With DFT (LDA), we obtain for HfSeTe (P3m1) (+3% biaxial strain in the (0001) plane) a volume of 26.4 Å³ per atom. Calculations on ScAuSn (P6₃mc) with optPBE-vdW yield a volume of 22.1 Å³ per atom. Experimentally, ScAuSn (F-43m) has a volume of 22.04 Å³/atom (diffraction). Calculations on Ir₄Ru (I4/m) with AM05 yield a volume of 13.8 Å³ per atom. With DFT-r2SCAN, we obtain for ScHfP₂ (I4₁/amd) a volume of 18.2 Å³ per atom. With DFT-r2SCAN, we obtain for CsKCd2As2 (C2/m) a volume of 32.5 Å³ per atom. With PET-OMAD-S+D3(BJ) (machine-learned potential), we obtain for Cu₂HgCl₂Br₂ (C2) a volume of 23.2 Å³ per atom. With SOGGA, we obtain for PtAuAg₂ (P-6m2) a volume of 15.9 Å³ per atom. Calculations on stannite-type Cu₂HgSnSe₄ with DFT-PBEsol yield a volume of 24.1 Å³ per atom. When it is measured, the volume is 24.25 Å³/atom (diffraction). With DFT-r2SCAN, we obtain for HfNb₂C₃ (P-3m1) a volume of 11.6 Å³ per atom. Calculations on Pb₂Sn₂HgS₅ (Cm) with DFT-r2SCAN yield a volume of 25.9 Å³ per atom. With PET-MAD-S 1.6+D3(BJ) (machine-learned potential), we obtain for In₂Al₂AsSb₃ (P3m1) a volume of 30.0 Å³ per atom. Calculations on LaCuAl₃ (Fmm2) with MS-PBEl yield a volume of 19.6 Å³ per atom. Calculations on Pt₄Si₃Ge (Pm) (-2% uniaxial strain along [001]) with PET-MAD-S 1.6 (machine-learned potential) yield a volume of 15.4 Å³ per atom. With DFT (LDA), we obtain for PdNiCuIn (I-4m2) a volume of 13.5 Å³ per atom. Calculations on Mg2Zn2Se3Te (Cm) with DFT-PBEsol yield a volume of 21.9 Å³ per atom. Calculations on wurtzite ZnTe (-1.2% biaxial strain in the (0001) plane) with DFT (LDA) yield a volume of 26.2 Å³ per atom. In experiments on unstrained ZnTe (P63mc), the volume is 27.59 Å³/atom (diffraction). With SevenNet-0+D3(BJ) (machine-learned potential), we obtain for Mg4SnZnO6 (P-3m1) a volume of 10.4 Å³ per atom. With PBE0, we obtain for CsGeSbI₆ (P312) (at 2 GPa) a volume of 43.0 Å³ per atom. Calculations on KAgZrF₆ (P312) (at 5 GPa) with SCAN+rVV10 yield a volume of 15.2 Å³ per atom. With DFT-r2SCAN, we obtain for Mo₂SnPb₃ (Fmm2) a volume of 22.2 Å³ per atom. Calculations on YZrAl (P4/nmm) with HSE12s+SOC yield a volume of 25.1 Å³ per atom. With OFR2, we obtain for Hf₂TiN (P6₃/mmc) a volume of 15.9 Å³ per atom. With PET-MAD-S 1.6 (machine-learned potential), we obtain for YAlO₃ (Imma) a volume of 10.1 Å³ per atom. Experiment gives YAlO3 (P63/mmc) a volume of 12.34 Å³/atom (diffraction). With DFT-PBEsol, we obtain for GaAl₃N₄ (R3m) a volume of 10.7 Å³ per atom. With OFR2, we obtain for Ca₂MgPAs (Cmc2₁) a volume of 23.9 Å³ per atom. Calculations on 27R-SiC (+3% uniaxial strain along [1-100]) with DFT-r2SCAN yield a volume of 10.6 Å³ per atom. Experimentally, unstrained SiC (27-layer polytype, R3m) has a volume of 10.34 Å³/atom (diffraction). With rVV10, we obtain for TaPtSe₃Te (Cm) a volume of 24.4 Å³ per atom. With DFT (LDA), we obtain for CaLi (Pm-3m) a volume of 28.8 Å³ per atom. With DFT-r2SCAN, we obtain for NaGeSb (P6₃mc) a volume of 27.9 Å³ per atom. With DFT-PBEsol, we obtain for Sn₂Mn₂S₃Te (Pm) a volume of 24.0 Å³ per atom. Calculations on Cu₂VS₄ (P-42m) with rVV10 yield a volume of 21.0 Å³ per atom. Calculations on Ti₂ZrS₃Se₃ (P3m1) (at 2 GPa) with rVV10 yield a volume of 21.1 Å³ per atom.